Within PBEsol, Zr₄Fe₇Ge₆ [Im3̄m] (remark: doubtful) is found to have a magnetic moment per atom of 0.28 μB/atom.
SrNiPdSi [P3̄m1] was studied in WC (remark: doubtful: it includes the strain energy of another functional's geometry), where its structural energy difference relative to the R3m form equals -1.87 meV atom⁻¹.
Within BLYP, TiNbMoCu [Pmmm] (+1% biaxial strain in the (001) plane) is found to have an average DOS within approximately ±0.4 eV of the Fermi level of 0.892 states/eV per atom.
SmSF [P4/nmm] was studied in r2SCAN, where its magnetic moment per atom equals 1.67 μB/atom.
Within r2SCAN, ReWS2Se2 [Pm] is found to have an average DOS within approximately ±0.4 eV of the Fermi level of 0.155 states/eV per atom.
Nb4GaC2P [P-6m2] (at 1.5 GPa) was studied in PBEsol, where its volume equals 13.7 Å3/atom.
Within PBEsol, Fe7Ni2 [P-31m] (remark: doubtful: the cell isn't fully relaxed) is found to have a volume of 10.1 Å3/atom.
Within PBEsol, Mg₄CeNdSi₄ [I4/mmm] is found to have a magnetic moment per atom of 0.40 μB/atom.
B₅Al₂Sb₇ [I4̄m2] was studied in PET-OMat-S (machine-learned potential), where its elastic constant C44 equals 43.41 GPa, its VRH Poisson's ratio equals 0.260, its Vickers hardness (empirical model) equals 6.655 GPa, its polycrystalline longitudinal sound velocity equals 5.047 km s⁻¹, its transverse sound velocity v_t of the polycrystalline aggregate equals 2.876 km s⁻¹ and its Θ_D (elastic) equals 342.9 K.
Within MVS, Eu [P6₃/mmc] is found to have an average DOS within approximately ±0.2 eV of the Fermi level of 1.063 states/eV per atom, a mean carrier speed at the Fermi energy of 3.127 10⁵ m/s, a spin polarisation near the Fermi level of 44.59 % and a maximum local spin moment of 6.953 Bohr magnetons. Measurements on Eu (bcc, Im-3m) find an ordered moment of 5.9 μB (for Eu, helicoidal structure).
CdAsP [C2] (on the lattice of CdSbP) was studied in r2SCAN, where its average nearest-neighbor distance equals 2.438 angstrom and its As-site bond length averaged over the 4 nearest neighbours equals 2.630 angstrom.
Within r2SCAN, TiFeNi₂ [I4/mmm] (remark: doubtful) is found to have a polycrystalline longitudinal sound velocity of 6.271 km s⁻¹, a transverse sound velocity v_t of the polycrystalline aggregate of 3.419 km s⁻¹ and a Θ_D (elastic) of 497.4 K.
Within PBEsol, GeSi₄C [Imm2] (uniaxial strain ε = +0.8% along [010]) is found to have a volume of 17.0 Å3/atom.
Cu₂GeTe₃ [Cc] was studied in PET-OMAD-S (machine-learned potential), where its formation energy equals -0.04 eV per atom. In experiments on Cu2GeTe3 (phase not stated), the formation enthalpy is -92 kJ/mol (298 K, EMF).
C₈H₄Cr₂Se₈P₂ [Cmce] was studied in r2SCAN (remark: doubtful: it includes the strain energy of another functional's geometry), where its formation energy equals 0.64 eV per atom.
NbC [P6̄m2] was studied in PBEsol+DMFT, where its calculated bandgap equals 0.00 eV. In the lab, NbC (Fm-3m) shows a band gap of 0 eV (a metal, no gap).